orthorhombic Swarts reagent (space group Ama2, orthorhombic)
functional: HSE06
calculated least direct gap: 6.19 eV

spinel zinc gallium oxide (space group Fd-3m, cubic), with r2SCAN cell and atomic positions
functional: HSE06
calculated least direct gap: 4.61 eV

orthorhombic Ba2BiInSe5 (space group Cmc2_1, orthorhombic)
functional: PBEsol
volume: 30 Å³ per atom
observed: volume 30.29 Å³/atom (293 K, diffraction)

C15 NbCr2 (space group Fd-3m)
functional: vdW-DF3-opt2
bulk modulus: 241 GPa
observed: bulk modulus 229.4 GPa (experiment quoted from Chu et al. 1995)

cubic mercury thioindate (space group Fd-3m, cubic)
functional: revPBE
energy of formation: -0.4 eV per atom

C14 ScFe2 (space group P63/mmc)
functional: r2SCAN+D4
lattice constant a: 4.972 Å
lattice constant c: 8.108 Å
observed: a = 4.974, c = 8.135 Å (300 K, powder XRD)

Hf2SnC MAX phase (space group P63/mmc)
functional: vdW-DF2
lattice constant a: 3.426 Å
lattice constant c: 14.660 Å
observed: a = 3.32, c = 14.388 Å

trigonal EuZn2P2 (space group P-3m1, trigonal)
functional: PBE
spin moment of Eu: 6.72 μB